Simulation summary

Within PBE, the (1 1 0) surface plane of AlTa (P4/mmm) (6.0 Å slab) (remark: doubtful: it includes the strain energy of another functional's geometry) is found to have a γ_surf of 2.1 J/m².

A sheet of Pt3Se4Te2 (P3m1) (layer count 2) was studied in vdW-DF-cx, where its theoretical energy gap equals 0.0 eV.

CoFe3 (Cmmm) was studied in PBEsol, where its volume equals 11 Å3/atom.

The (0 0 1) surface plane of GeO4Si (P21) (21.1 Å slab) was studied in PBEsol, where its γ_surf equals 1.6 J/m².

Within MACE-MPA-0 (machine-learned potential), the (0 0 1) surface plane of CHf2N2Zr (I4/mmm) (13.9 Å slab) is found to have a γ_surf of 1.4 J/m².

The (0 0 1) surface plane of Zintl phase NaTl (11.2 Å slab) was studied in PBE (remark: doubtful: it includes the strain energy of another functional's geometry), where its γ_surf equals 0.3 J/m².

The (100) surface of TlGaSe2 (I4/mcm) (3.9 Å film) was studied in PBEsol (remark: doubtful: it includes the strain energy of another functional's geometry), where its γ_surf equals 0.3 J/m².

The point defect Sb_{Ge} (site 3 of 5) in Ge5N8Si (Pm) (sublattice concentration 1/10) was studied in AM05, where its theoretical largest spacing between adjacent energy levels near the Fermi level equals 1.557 eV and its theoretical energy gap between occupied and unoccupied states equals 0.000 eV.

Within PET-OMAD-S (machine-learned potential), the (1 1 0) surface plane of Se4SnTi (Imma) (7.8 Å slab) is found to have a γ_surf of 0.3 J/m².

A sheet of BiBr3 (P-31m) (layer count 2) was studied in vdW-DF-cx, where its E_vac − E_VBM equals 7.2 eV.

Within PBE, the point defect Cu_{Ru} in LaP2Ru2 (I4/mmm) (sublattice concentration 1/10) is found to have a density of electronic states g(E) within roughly 0.4 eV on either side of the Fermi level of 0.563 states/eV per atom.

The (1 0 0) surface plane of CdSe5Zn4 (I-4m2) (8.2 Å slab) was studied in PBE, where its γ_surf equals 0.3 J/m².

The (1 0 0) surface plane of MoSi6VW (Fmm2) (9.0 Å slab) was studied in PBEsol, where its density of electronic states g(E) within roughly 0.2 eV on either side of the Fermi level equals 0.701 states/eV per atom.

Within PET-OMat-S (machine-learned potential), the neutral point defect V_{Te} in Se3TeZn4 (P-43m) (32-atom supercell, referenced to the pure elements) is found to have an E_f of 2.9 eV.

The (0 1 0) surface plane of Ge3Si2Sn (Imm2) (6.1-Å-thick slab passivated with hydrogen) was studied in PBEsol, where its surface energy γ relative to the bulk crystal and gas-phase H2 equals 0.265 J/m².

Within PBE, N3TaW2 (P-6m2) is found to have a density of electronic states g(E) within roughly 0.4 eV on either side of the Fermi level of 0.462 states/eV per atom.

Within HSE06@PBE, the point defect Mg_{Zn} (site 3 of 4) in CdO3Zn2 (P3m1) (sublattice concentration 1/12) is found to have a theoretical largest spacing between adjacent energy levels near the Fermi level of 1.534 eV and a theoretical energy gap between occupied and unoccupied states of 1.534 eV.

Within r2SCAN, the (0 0 1) surface plane of pyrite-type CdSe2 (13.5 Å slab) is found to have a theoretical E_g (direct) of 1.285 eV.

Within PBE, cubic Ag2O (Pn-3m) (remark: doubtful) is found to have a polycrystalline longitudinal elastic wave velocity v_l of 3.219 km/s, a speed of sound (shear waves, polycrystal) of 0.385 km/s and a Θ_D (elastic) of 49.54 K. Experiment gives it a Debye temperature of 90 K.

Within HSE06@PBE, the point defect N_{P} (site 4 of 4) in AlGa3P4 (P1) (sublattice concentration 1/16) is found to have a theoretical largest spacing between adjacent energy levels near the Fermi level of 2.010 eV and a theoretical energy gap between occupied and unoccupied states of 2.010 eV.

Within PBEsol, RbAu (Pm-3m) is found to have an a-axis lattice constant of 4.029 angstrom. When RbAu (Pm-3m) is measured, a = 4.107 Å (diffraction).

Within PET-OMat-S (machine-learned potential), the (1 1 0) surface plane of HfN2Ti (P4/mmm) (8.8 Å slab) is found to have a γ_surf of 1.1 J/m².

The (1 0 0) surface plane of GaTe2Tl (I4/mcm) (4.2 Å slab) was studied in r2SCAN, where its γ_surf equals 0.2 J/m².

Within PBEsol, Al2ILa2 (P63/mmc) is found to have a ΔH_f of -0.9 eV/atom.